formula; space group; expt.; method; result
ZnAl2Te4; P21/m; -; hybrid DFT (HSE06); computed min. direct gap 2.13 eV
Li2NiIO6; P1, triclinic; -; r²SCAN+U; computed min. direct gap 1.06 eV
PaSe2Br; P21/m; -; hybrid DFT (HSE06); computed min. direct gap 1.15 eV
actinium bismuth iron oxide AcBiFe2O6; R3, rhombohedral; -; hybrid DFT (HSE06); computed min. direct gap 3.56 eV
hafnium tantalum oxide Hf2Ta2O9; P-1, triclinic; -; hybrid DFT (HSE06); computed min. direct gap 4.84 eV
Cs2RbHfF7; P4/mbm; -; DFT (r2SCAN); computed min. direct gap 5.76 eV
sodium barium niobium oxide NaBaNbO4; I-4, tetragonal; -; DFT-PBE; computed min. direct gap 4.70 eV
cesium potassium oxide CsKO; P4/nmm, tetragonal; -; hybrid DFT (HSE06); computed min. direct gap 2.86 eV
wolframite-type MgWO4; P2/c; optical gap = 4.17 eV (at an unstated temperature, by ultraviolet–visible spectroscopy, on a sample made by solid-state reaction); r²SCAN+U; computed min. direct gap 4.04 eV
lithium phosphate monobasic (LiH2PO4); P21, monoclinic; -; hybrid DFT (HSE06); computed min. direct gap 7.36 eV
MnO; I-4m2; -; DFT (r2SCAN); computed min. direct gap 0.67 eV
thorium zirconium chloride ThZrCl8; I-4, tetragonal; -; hybrid DFT (HSE06); computed min. direct gap 4.10 eV
ordered Sr0.5Ca0.5SnN2; R-3m, rhombohedral; -; hybrid DFT (HSE06); computed min. direct gap 2.54 eV
BiCdO2Br; I4mm, tetragonal; -; hybrid DFT (HSE06); computed min. direct gap 2.86 eV
sodium copper sulfide NaCuS; Pnma, orthorhombic; -; hybrid DFT (HSE06); "computed min. direct gap 1.61 eV; crystal density 4.04 g/cc"
barium nickel technetium oxide Ba3Ni2Tc2O12; R3m, rhombohedral; -; r²SCAN+U; computed min. direct gap 1.31 eV
lutetium silver selenide Lu5AgSe8; P-1, triclinic; -; hybrid DFT (HSE06); computed min. direct gap 1.70 eV
calcium fluoroberyllate (CaBeF4); I41/amd, tetragonal; -; PBE0; "computed min. direct gap 11.05 eV; crystal density 2.85 g/cc"
cesium lead oxide Cs2PbO3; Cmcm, orthorhombic; -; r²SCAN+rVV10; computed min. direct gap 2.11 eV
CdSbO3; R3, rhombohedral; -; hybrid DFT (HSE06); computed min. direct gap 3.09 eV
intermetallic LiCaBi; P63/mmc, hexagonal; -; hybrid DFT (HSE06); computed min. direct gap 1.11 eV
Fe2GeO5; Cc; -; r²SCAN+U; computed min. direct gap 2.55 eV
Sc2CI2; Ibam, orthorhombic; -; hybrid DFT (HSE06); computed min. direct gap 2.24 eV
Li4AuCl5; P-31m; -; r²SCANh; "computed min. direct gap 3.60 eV; computed band gap with SOC 3.36 eV; crystal density 3.66 g/cc; formation energy with respect to competing phases 12 meV/atom"